Calculated properties

formula  symmetry  case  method  remark  result  expt.
SrAl2SnO6  R32  -  TPSS  -  calculated energy gap 0.85 eV  -
AgCuCl2  P3m1  +1.2% biaxial strain in the (0001) plane  AM05  -  calculated energy gap 0.76 eV  -
SiO2  P6222  at 4 GPa  BKS (force field)  -  enthalpy difference with respect to the P63/mmc structure -148.7 meV per atom  -
Sb4Se3Te3  -  sheet, +4.5% biaxial strain in its plane  DFT-PBEsol  doubtful  ionisation energy 5.15 eV  -
B$_{4}$AlNAs$_{4}$  #160  with the lattice vectors of B$_{4}$AlNP$_{4}$  DFT-HSE06  -  calculated minimum direct band gap 2.202 eV  -
Ga$_{6}$AlN$_{3}$As$_{4}$  #160  biaxially strained by -1% in the (0001) plane  DFT-PBEsol  -  calculated energy gap 0.00 eV  -
rock-salt SnTe  #225  -  LAK  -  volume 34.9 A^3/atom  volume 31.11 Å³/atom (diffraction)
InGa$_{3}$P$_{4}$  #8  biaxially strained by +2.4% in the (100) plane  DFT-PBE  -  volume 23.2 A^3/atom  -
Bi$_{2}$SbSe$_{3}$  #156  with the lattice vectors of Bi$_{2}$SbTe$_{3}$  PBE+D3(BJ)  -  electronic DOS in a window of about ±0.4 eV centered on the Fermi energy 0.143 states/eV per atom  -
MgZn3O4  Amm2  -1.6% uniaxial strain along [010]  vdW-DF-cx  -  volume 12.0 A^3/atom  -
InAlO$_{3}$  #161  biaxially strained by +3% in the (11$\bar{2}$0) plane  DFT-PBEsol  -  strain energy E$_{s}$ 17.05 meV per atom; average in-plane stress (σ$_{xx}$ + σ$_{yy}$)/2 (tensile > 0) 8.678 GPa  -
ZrMoS$_{4}$  #187  -2.4% (0001) biaxial strain, out-of-plane dimension fixed  DFT (LDA)  without LO-TO splitting  maximum zone-center phonon frequency (no LO-TO splitting) 447 cm⁻¹  -
FeCo$_{4}$  #139  -  DFT-PBEsol  -  volume 10.5 A^3/atom  -
w-BN  #186  +2.4% strain along [1$\bar{1}$00], no Poisson relaxation  DFT-PBE  -  calculated minimum direct band gap 7.717 eV  BN (hexagonal (h-BN), P63/mmc): smallest direct gap 6.45 eV (film, doped, 300 K, photocurrent excitation spectroscopy)
Sb2SeTe2  -  sheet, +1.5% biaxial strain in its plane  DFT (LDA)  -  strain energy E$_{s}$ 3.383 meV per atom; mean normal membrane stress (tension positive) 1.216 N/m  -
InS  P63mc  -  PBEsol+D3(BJ)  -  harmonic mean of the directional hole effective masses 0.216 mₑ  -
VMo2N3  P-6m2  -  DFT-PBEsol  -  volume 9.3 A^3/atom  -
CoCu  #187  -  AM05  -  total magnetic moment per atom 0.77 Bohr magnetons per atom  -
Ga5P4As  Cm  -  AM05  doubtful  electron band mass 0.18 mₑ  -
RbNaO$_{8}$Cl$_{2}$  #160  -  PBE+D3(BJ)  -  electron band mass 0.64 mₑ  -
TiAgAl$_{2}$  #160  with the lattice vectors of TiCuAl$_{2}$  DFT-PBE  -  electronic DOS in a window of about ±0.2 eV centered on the Fermi energy 0.632 states/eV per atom; mean Fermi speed 3.031 10⁵ m/s; Drude ħω_p (rms average over x, y and z) 3.854 eV; ab-plane unscreened plasma frequency 4.399 eV; ρ × λ (directional average) 15.82 10⁻¹⁶ Ω m²; ρλ figure of merit for basal-plane transport 12.94 10⁻¹⁶ Ω m²  -
Ga$_{2}$NP  #164  at p = 4.5 GPa  DFT-r2SCAN  -  electronic DOS in a window of about ±0.2 eV centered on the Fermi energy 0.257 states/eV per atom  -
ScTaSiGe  Pmc21  -  DFT-PBEsol  -  volume 16.5 A^3/atom  -
InGa$_{2}$AlP$_{4}$  #115  -  PET-OMat-S (machine-learned potential)  -  volume 22.2 A^3/atom  -